Calculated properties

Q: What does DFT-r2SCAN give for Al5GaFe6 in Cmmm?
A: The bulk modulus is 140 GPa.

Q: What does DFT-r2SCAN give for Mn3As4 in C2/m?
A: The bulk modulus is 59 GPa.

Q: What does DFT-r2SCAN give for BeZnS2 in R3m?
A: The bulk modulus is 86 GPa.

Q: What does DFT-r2SCAN give for MgAl2(AsO4)2(OH)2·8H2O in P-1?
A: The bulk modulus is 57 GPa.

Q: What does DFT-r2SCAN give for MnHf5Sb2 in I4/mcm?
A: The bulk modulus is 121 GPa.

Task: estimate the DFT-r2SCAN result for A15 PtV3.
Answer: bulk modulus 213 GPa

Task: estimate the DFT-r2SCAN result for Be3B2C in Pnma.
Answer: bulk modulus 207 GPa

Task: estimate the DFT-r2SCAN result for TaVO4F2 in P1.
Answer: bulk modulus 21 GPa

Q: What does r2SCAN+U give for KFe2Ge4O12H in C2/m?
A: The bulk modulus is 115 GPa.

Q: What does r2SCAN+U give for VFe2O5 in P-1?
A: The bulk modulus is 127 GPa.

Q: What does DFT-r2SCAN give for ZnFe2Mn in P4/mmm?
A: The bulk modulus is 138 GPa.

Task: estimate the DFT-r2SCAN result for Cr3BC in Cmcm.
Answer: bulk modulus 212 GPa

Q: What does DFT-r2SCAN give for ScBeCH in P63mc?
A: The bulk modulus is 144 GPa.

Task: estimate the r2SCAN+rVV10 result for AuLiTe in F-43m.
Answer: bulk modulus 62 GPa

Q: What does DFT-r2SCAN give for Bi2O3 in P3?
A: The bulk modulus is 18 GPa.
Measurements on Bi2O3 (alpha, monoclinic, P21/c) find a bulk modulus of 85.4 GPa (powder, 300 K, high-pressure synchrotron XRD).

Task: estimate the r2SCAN+rVV10 result for rock-salt PbSe.
Answer: bulk modulus 54 GPa
In the lab, it shows a bulk modulus of 48.5 GPa.

Q: What does DFT-r2SCAN give for MoScF6 in Fm-3m?
A: The bulk modulus is 102 GPa.

Task: estimate the r2SCAN+U result for Mo5AlO9 in P-3.
Answer: bulk modulus 200 GPa

Task: estimate the DFT-r2SCAN result for Fe3Ti3N in Fd-3m.
Answer: bulk modulus 174 GPa

Task: estimate the r2SCAN+U result for VTmO3 in Pnma.
Answer: bulk modulus 208 GPa

Q: What does DFT-r2SCAN give for ordered Mn2Ga0.5Al0.5C in P-6m2?
A: The bulk modulus is 166 GPa.

Task: estimate the DFT-r2SCAN result for half-Heusler NiFeSb.
Answer: bulk modulus 127 GPa

Task: estimate the r2SCAN+U result for FeLi3O4 in Pmn21.
Answer: bulk modulus 67 GPa

Q: What does DFT-r2SCAN give for Pd11CoTi2HfSc in Amm2?
A: The bulk modulus is 181 GPa.